DFT results

Calculations on MnCo2Sn in Fm-3m with RPA@PBEsol (remark: doubtful: it includes the strain energy of another functional's geometry) yield an E_f of -0.15 eV/atom. When it is measured, the formation enthalpy is -62.41 kJ/mol (powder, 298 K, high-temperature direct synthesis calorimetry).
With SevenNet-l3i5 (machine-learned potential), we obtain for Ni2Au in P-3m1, #164 an E_f of 0.21 eV/atom.
With DFT (r2SCAN), we obtain for Ti2Pt3 in Cmcm an E_f of -1.01 eV/atom.
With PET-OMAD-S (machine-learned potential), we obtain for LaScPd2In2 in P-3m1, #164 an E_f of -0.72 eV/atom.